With PBE+D3(BJ), we obtain for ordered WSe0.5Te1.5 (P3m1, trigonal) an elastic modulus C33 of 71.03 GPa, an elastic modulus C44 of 28.81 GPa and a Poisson's ratio νH in the Hill approximation of 0.172.
With MACE-MPA-0 (machine-learned potential), we obtain for ZrCrCu6 (Pmm2, orthorhombic) a heat of formation of 0.05 eV/atom.
Experimentally, CdTe (F-43m) has a volume of 34.01 Å³/atom (diffraction). With PBEsol, we obtain for wurtzite CdTe an average volume per atom of 33.9 A^3/atom.
Calculations on α-GaN (ε_biax = +1.5% in the (11-20) plane) with GFN1-xTB (tight binding) yield an E_strained − E_unstrained of 3.550 meV atom⁻¹ and an average in-plane stress (σxx + σyy)/2 (tensile > 0) of 2.873 GPa.